Simulation summary

r2SCAN+D3, Reuss's bound, as under hydrostatic pressure run on CdI2-type cobalt(II) bromide (remark: D3 may have made this false) finished: bulk modulus K = 21 GPa; vs measured: bulk modulus = 24.9 GPa
OFR2 run on paraelectric antimony sulfoiodide in No. 62 finished: bulk modulus K = 17 GPa
r2SCAN+U, Reuss's bound at 300 K run on tetragonal Mn7SiO12 in No. 142 finished: bulk modulus K = 174 GPa
r2SCAN+D3, Reuss's bound, as under hydrostatic pressure run on ReB4 in P63/mmc finished: bulk modulus K = 318 GPa
DFT-r2SCAN run on beta-silver iodide finished: bulk modulus K = 29 GPa; vs measured: bulk modulus = 24 GPa (B4, 295 K)
revTPSS run on cubic KNbO3 (potassium niobate) in No. 221 finished: bulk modulus K = 184 GPa; vs measured: KNbO3 (orthorhombic, Amm2): bulk modulus = 143 GPa (300 K, isothermal, Murnaghan fit up to 12 GPa, X-ray diffraction under pressure)
AM05, Reuss's bound, as under hydrostatic pressure run on layered LiCoO2 in R-3m finished: bulk modulus K = 147 GPa; vs measured: bulk modulus = 149.2 GPa
vdW-DF2 run on wolframite indium tantalate in No. 13 finished: bulk modulus K = 155 GPa; vs measured: bulk modulus = 179 GPa (powder, X-ray diffraction under pressure)
RPA run on neighborite (sodium magnesium fluoride), with r2SCAN cell and atomic positions finished: bulk modulus K = 78 GPa; vs measured: bulk modulus = 81 GPa (orthorhombic perovskite, powder, XRD equation of state)
DFT-r2SCAN run on CsCl-type CsBr in Pm-3m finished: bulk modulus K = 16 GPa; vs measured: bulk modulus = 15.9 GPa (single crystal, 293 K, from single-crystal elastic constants)
RPA run on inverse spinel magnesium ferrite in No. 74, structure optimized with r2SCAN+U finished: bulk modulus K = 180 GPa; vs measured: MgFe2O4 (alloy, Fd-3m): bulk modulus = 176.3 GPa (ultrasonics at 300 MPa)
DFT-r2SCAN run on rhombohedral Na3Li(SO4)2·6H2O in No. 161 finished: bulk modulus K = 34 GPa
DFT-PBEsol run on Nb2AlC MAX phase in No. 194 finished: bulk modulus K = 185 GPa; vs measured: bulk modulus = 208 GPa (powder, synchrotron X-ray diffraction in diamond-anvil cell)
BLYP run on rock-salt barium selenide in No. 225 finished: bulk modulus K = 32 GPa; vs measured: bulk modulus = 41.5 GPa
LAK run on RhSb3 in Im-3 finished: bulk modulus K = 80 GPa; vs measured: bulk modulus = 95 GPa (skutterudite, powder, 298 K, Birch fit below 10 GPa, B0' fixed at 6, high-pressure XRD)
LDA, Reuss's bound, as under hydrostatic pressure run on magnesite (magnesium carbonate) finished: bulk modulus K = 121 GPa; vs measured: bulk modulus = 117 GPa (magnesite, single crystal, high-pressure single-crystal XRD)
r2SCANh, Reuss's bound, as under hydrostatic pressure run on delafossite palladium cobaltate finished: bulk modulus K = 230 GPa; vs measured: bulk modulus = 224 GPa (delafossite, 3rd-order Birch-Murnaghan fit, high-pressure XRD)
vdW-DF-cx run on chalcopyrite cadmium tin arsenide in No. 122 finished: bulk modulus K = 53 GPa
r2SCAN, Reuss's bound at 300 K run on rhombohedral K2Mg(CO3)2 (potassium magnesium carbonate) in No. 166 finished: bulk modulus K = 48 GPa; vs measured: bulk modulus = 57 GPa (single crystal, synchrotron single-crystal XRD in a diamond-anvil cell)
r2SCAN+rVV10 run on rock-salt lanthanum monotelluride finished: bulk modulus K = 61 GPa; vs measured: bulk modulus = 55 GPa
vdW-DF-cx run on zircon dysprosium vanadate finished: bulk modulus K = 141 GPa; vs measured: bulk modulus = 118 GPa (powder, high-pressure X-ray diffraction in boron nitride)
BEEF-vdW run on coloradoite (mercury telluride) finished: bulk modulus K = 29 GPa; vs measured: bulk modulus = 47.59 GPa
PBE0 run on half-Heusler GdPdBi finished: bulk modulus K = 85 GPa
PET-OMat, Reuss's bound at 300 K, on a structure that the potential relaxed and DFT didn't run on monoclinic MnB4 (manganese tetraboride) in No. 14 finished: bulk modulus K = 232 GPa; vs measured: bulk modulus = 254 GPa (monoclinic, Peierls-distorted, synchrotron powder X-ray diffraction in diamond anvil cell)
r2SCAN, Reuss's bound at 300 K run on vanadium aluminum carbide MAX phase finished: bulk modulus K = 178 GPa; vs measured: bulk modulus = 201 GPa (MAX phase)
HSE06+D3 run on dhcp La in P63/mmc finished: bulk modulus K = 25 GPa; vs measured: bulk modulus = 24 GPa (dhcp)
PET-OMat, Reuss's bound at 300 K, on a structure that the potential relaxed and DFT didn't run on Ti2CS MAX phase finished: bulk modulus K = 176 GPa; vs measured: bulk modulus = 145 GPa (sound velocities)
optB86b-vdW run on Zr3Al in Pm-3m finished: bulk modulus K = 104 GPa
DFT-PBEsol run on 2H-MoSe2 in P63/mmc finished: bulk modulus K = 40 GPa; vs measured: bulk modulus = 45.7 GPa
vdW-DF3-opt2, Reuss's bound, as under hydrostatic pressure run on KCN in Pmmn finished: bulk modulus K = 18 GPa; vs measured: KCN (cubic, Fm-3m): bulk modulus = 14.3 GPa (single crystal, 298 K, derived from single-crystal elastic constants)
OFR2 run on pyrite-type nickel disulfide finished: bulk modulus K = 101 GPa; vs measured: bulk modulus = 109 GPa (vaesite, linear P-V fit to 4 GPa, static compression)
PET-MAD, Reuss's bound at 300 K, on a structure that the potential relaxed and DFT didn't run on zircon-type ZrSiO4 finished: bulk modulus K = 207 GPa; vs measured: bulk modulus = 234 GPa (zircon, single crystal, 298 K, assumed K' of 4; data considered anomalous, high-pressure X-ray diffraction)